polar orthorhombic HfO2 [Pca2_1, orthorhombic], +1% uniaxial strain along [100] by PBEsol -> mean electron mass 1.64 electron masses
Fe4PbMn3O12 [Immm] by r2SCAN -> largest spin moment on one atom 3.970 μB
TaV3C4 [Pm-3m] by PBE -> density of states within about 0.2 eV of the Fermi level 0.557 states/eV per atom, shear modulus (Hill average) 214.6 GPa, Young's modulus (Hill average) 522.0 GPa, elastic constant C11 660.7 GPa, elastic constant C12 129.7 GPa, elastic constant C44 186.1 GPa
ZrS2 (zirconium sulfide), 2D form by rSCAN -> electron affinity 5.34 eV
Ni2CrP2O9 [Iba2, orthorhombic] by PBE+U -> volume 12.8 Å³ per atom
ZrSnSi2O8 [Immm, orthorhombic], -4.5% biaxial strain in the (001) plane, other dimensions held by PBEsol -> hole mass (harmonic mean over directions) 1.553 m_e, energy relative to the unstrained cell 110.2 meV/atom, mean in-plane stress, positive in tension -42.67 GPa
BaAlSiH [P3m1], -1.6% biaxial strain in the (0001) plane by PBE -> mean in-plane stress, positive in tension -2.396 GPa
In2GaAsSb2 [P3m1] by PBE -> energy of formation -0.17 eV per atom
Ti3IrSi4 (titanium iridium silicide) [Pm, monoclinic], -1.6% biaxial strain in the (001) plane by r2SCAN -> volume 14.2 Å³ per atom
SnZnSSe [Pmc2_1, orthorhombic] by rVV10 -> energy of formation -0.51 eV per atom
ScIn2P2Bi [P-6m2, hexagonal] by LDA -> volume 28.4 Å³ per atom
Si3Ge2Sn [P3m1, trigonal] by PBEsol -> lowest optical phonon at the zone centre (negative if imaginary) 52.49 cm⁻¹
CdCo6Ge6 (cadmium cobalt germanide) [P6/mmm, hexagonal] by PBEsol -> energy of formation -0.20 eV per atom
AgCu5Sn2 [Pm], +0.5% biaxial strain in the (001) plane by RPBE -> density of states within about 0.2 eV of the Fermi level 0.262 states/eV per atom
Cs2LiInCl6 (cesium lithium indium chloride) [P4/mmm, tetragonal], +2.4% uniaxial strain along [110] by HSE06@PBE -> calculated band gap 2.28 eV
ZnAl2O4 spinel [Fd-3m], +2.4% biaxial strain in the (001) plane, other dimensions held by rSCAN -> mean electron mass 0.35 electron masses
Ti2SiGeO8 [Imm2, orthorhombic], on the lattice of Sn2SiGeO8 by r2SCAN -> mean distance to the nearest neighbour 1.885 Å, mean distance from the Ti site to its 6 nearest neighbours 2.004 Å
VCoSi2 [P4/mmm] by r2SCAN -> density of states within about 0.2 eV of the Fermi level 0.742 states/eV per atom, mean Fermi velocity 2.391 10⁵ m/s
Fe6CoPt [P4/mmm], +1% biaxial strain in the (001) plane by PBEsol -> strain normal to the (001) plane -1.329 %
CrTeO6 [Pmn2_1, orthorhombic] by rev-vdW-DF2 -> density 5.023 g/cm³, mean distance to the nearest neighbour 1.788 Å, lattice constant a 3.751 Å, lattice constant b 12.71 Å, lattice constant c 3.821 Å, mean distance from the Cr site to its 5 nearest neighbours 1.835 Å
B2 AuZn by LDA -> density of states within about 0.2 eV of the Fermi level 0.228 states/eV per atom, mean Fermi velocity 15.37 10⁵ m/s, shear modulus (Hill average) 27.29 GPa, Young's modulus (Hill average) 77.44 GPa, elastic constant C11 169.6 GPa, elastic constant C12 154.5 GPa [experimental value: C11 = 141.8 GPa (single crystal, ultrasonic pulse echo), C12 = 133.9 GPa (single crystal, experiment)]
BiAsSTe2 [R3m, rhombohedral], on the lattice of BiSbSTe2 by LDA -> lowest optical phonon at the zone centre (negative if imaginary) 35.43 cm⁻¹
Cd4Mg2SeS5 [P3m1, trigonal] by PBEsol -> hole mass (harmonic mean over directions) 0.382 m_e, shear modulus (Hill average) 17.25 GPa, Young's modulus (Hill average) 47.09 GPa, elastic constant C11 86.72 GPa, elastic constant C12 46.31 GPa
ordered InP0.25Sb0.75 [Pmm2, orthorhombic] by r2SCAN -> lattice constant a 4.517 Å, lattice constant b 9.056 Å, lattice constant c 6.383 Å, density 5.441 g/cm³, mean distance to the nearest neighbour 2.705 Å
SnZnTe2 (tin zinc telluride) [I4/mcm, tetragonal] by PBEsol -> volume 26.1 Å³ per atom
Pd4Sn2Si3 (palladium tin silicide) [Amm2, orthorhombic] by PBE -> volume 20.2 Å³ per atom
SiGe [Imm2], -1.6% uniaxial strain along [100] by PBEsol -> energy relative to the unstrained cell 2.629 meV/atom, uniaxial stress, positive in tension -2.420 GPa
vacancy-ordered double perovskite Cs2TiCl6 by MACE-MPA-0 (machine-learned potential) -> shear modulus (Hill average) 4.28 GPa, Young's modulus (Hill average) 10.71 GPa, elastic constant C11 11.84 GPa, elastic constant C12 4.81 GPa, elastic constant C44 4.89 GPa, Poisson's ratio (Hill average) 0.250
TaV3O8 (tantalum vanadium oxide) [Amm2, orthorhombic] by LDA -> density of states within about 0.4 eV of the Fermi level 0.474 states/eV per atom, spin polarisation near the Fermi level 56.35 %, largest spin moment on one atom 1.085 μB
MnFe2 intermetallic [P-3m1, trigonal], -1% biaxial strain in the (0001) plane by PET-OMat-S (machine-learned potential) -> energy relative to the unstrained cell 2.914 meV/atom, mean in-plane stress, positive in tension -4.255 GPa
TiTaRuPt intermetallic [Pmmm, orthorhombic] by RPBE -> volume 16.1 Å³ per atom
ordered CdSe0.5Te0.5 [P-4m2, tetragonal] by SevenNet-0 (machine-learned potential) -> volume 33.1 Å³ per atom